formula, symmetry, case, measured, method, remark, total magnetic moment per atom [μB/atom]
tetragonal PtCr2WC, "P4/mmm, #123", "(001) biaxial strain, ε∥ = +1%, ε⊥ = 0", -, HSE06, -, 0.05
orthorhombic Au5Fe2Si, "Pbam, #55", -, -, LDA, not the ground state, 0.74
tetragonal Zn3Pt12Cr, "P4/mmm, #123", -1.5% isotropic strain within the (001) plane, -, WC, -, 0.15
tetragonal AgEuTeF, "P4/nmm, #129", uniaxial [110] strain of +1.5%, -, PBEsol, -, 1.75
tetragonal IrCs2Cl2Br4, "I4/mmm, #139", -, -, LAK, -, 0.11
cubic Mn4N, "Pm-3m, #221", uniaxial [111] strain of +1.6%, "unstrained Mn4N (ε, Pm-3m): saturation moment per atom = 0.228 μB (77 K, magnetic measurement)", LDA, -, 0.33
monoclinic Co2RuFeY4, "Pm, #6", +0.75% isotropic strain within the (010) plane, -, r2SCAN, -, 0.37
tetragonal Al4NiCoIr2, "P4mm, #99", -, -, rVV10, -, 0.08
rhombohedral Co3RuW2, "R-3m, #166", -, -, PBEsol, doubtful: two programs disagree under PBEsol, 0.11
cubic AgSmO3, "Pm-3m, #221", -, -, PBEsol, -, 1.06
TaWCo6, Pmm2, -2% biaxial strain in the (001) plane, -, HSE06, "doubtful: the cells may be in different spin or electronic states, so their differences needn't come from the stated change", 0.87
trigonal Co3MnSc2, "P-3m1, #164", -, -, mBEEF, -, 0.85
CuCrO2, P63/mmc, +1.5% biaxial strain in the (0001) plane, -, LDA, -, 0.75
tetragonal FeLaO3, "P4/mbm, #127", -, "FeLaO3 (orthorhombic perovskite, Pnma): saturation moment per atom = 0.0088 μB (single crystal, in a saturating field, weak ferromagnetic moment of canted antiferromagnet)", TM, -, 0.58
cubic Ru3Ge, "Fm-3m, #225", -, -, r2SCAN, -, 0.79
rhombohedral Mn2S3, "R-3c, #167", at 4.5 GPa, -, r2SCAN, -, 0.00
NbMn2S6, C2/m, -, -, rVV10, -, 0.58
tetragonal RuNiSmGe2, "I-4m2, #119", -, -, PBEsol+U, -, 1.21
tetragonal GaFe2Ti, "P4/mmm, #123", -, -, PBEsol, -, 0.19
cubic GaMnMo4Se8, "F-43m, #216", -, -, BEEF-vdW, -, 0.29
tetragonal ZnNi5Fe2, "I4/mmm, #139", -, -, optPBE-vdW, -, 0.90
alpha-oxygen (O), -, uniaxial [010] strain of -1%, -, PBEsol+SOC, doubtful: a reported test of magnetic order or of stability may not show what is said of it, 1.00
rhombohedral ZrMnY2S6, "R3, #146", magnetic ordering: UUD, -, r2SCAN, -, 0.17
L10 FeNi, -, [001]–[110] shear strain: +4.5%, "unstrained Fe0.5Ni0.5 (alloy, Fm-3m): saturation moment per atom = 1.65 μB (magnetisation)", r2SCAN, -, 1.76
Sc2CrAuC, Cmmm, spins 120° spiral, -, WC, -, 0.00
tetragonal PtCo8, "I4/mmm, #139", -, -, HSE12s, doubtful: it relaxed to a cell whose proportions differ from the given one's by over 8%, 1.89
tetragonal CoAu2MgC, "P4/mmm, #123", constrained to the MgRh2CoC lattice, -, MS-B86bl, -, 0.27
rhombohedral ReCsCl6, "R-3m, #166", at 2 GPa, -, PBEsol, -, 0.25
monoclinic Pt2Fe5, "C2/m, #12", -, -, r2SCAN, -, 2.15
rhombohedral FeCsF6, "R-3m, #166", -, -, mTASK, -, 0.38
orthorhombic CrTlO2Cl2, "Pmm2, #25", spins antiparallel between neighbouring (010) planes, -, rVV10, -, 0.00
monoclinic Co2Mn13, "C2/m, #12", at 7.5 GPa, -, PBEsol, doubtful, 0.06